Computed values

* CsScCdBr₆ (space group P312, #149): PBEsol cell volume per atom 37.8 Å^3/atom
* Sr₂Zn₃O₅ (space group Immm, #71): HSE06 cell volume per atom 13.0 Å^3/atom
* Y₂FeZnC (space group P4/mmm, #123), +3.6% uniaxial strain along [110]: vdW-DF3-opt1 cell volume per atom 17.6 Å^3/atom
* BaCaMo₄O₈ (space group Amm2, #38): PET-OMat-S (machine-learned potential) (remark: doubtful: it relaxed to a cell whose proportions differ from the given one's by over 8%) cell volume per atom 13.5 Å^3/atom
* Cu₂TeI₂Br₄ (space group P1̄, #2): HSE06+D3(BJ) cell volume per atom 29.0 Å^3/atom
* ZrNiCuAl (space group F4̄3m, #216): MACE-MPA-0 (machine-learned potential) cell volume per atom 14.8 Å^3/atom
* Fe₇Al₂ (space group P3̄m1, #164), at 9 GPa: SCAN+rVV10 cell volume per atom 11.3 Å^3/atom
* ScPb₂TaO₆ (space group Amm2, #38): LDA cell volume per atom 13.2 Å^3/atom
* Hf₂Pt₂ZnHg (space group C2/m, #12), +0.8% biaxial strain in the (001) plane: SevenNet-l3i5 (machine-learned potential) cell volume per atom 18.4 Å^3/atom
* Fe₃PbSi₂ (space group P6̄m2, #187): HSE06 cell volume per atom 16.6 Å^3/atom
* strontium aluminate (space group Pnma, #62): HSE06 cell volume per atom 10.1 Å^3/atom; vs expt.: SrAl2O4 (P21): volume = 13.71 Å³/atom (diffraction)
* LiMgLaPd₂ (space group F222, #22): r2SCAN cell volume per atom 20.4 Å^3/atom
* BiTeO (space group I4/mmm): SevenNet-0 (machine-learned potential) (remark: doubtful: it relaxed to a cell whose proportions differ from the given one's by over 8%) cell volume per atom 24.7 Å^3/atom
* YPd₆Sb (space group P4/mmm, #123): HISS cell volume per atom 16.6 Å^3/atom
* anatase hafnia (space group I4₁/amd, #141), at 12 GPa: r2SCAN-L cell volume per atom 13.1 Å^3/atom; vs expt.: HfO2 (P21/c) at ambient pressure: volume = 11.53 Å³/atom (diffraction)
* Ag₂B₂TeS₂Se (space group C2, #5), +3.6% biaxial strain in the (001) plane: PET-OMAD-S (machine-learned potential) cell volume per atom 18.5 Å^3/atom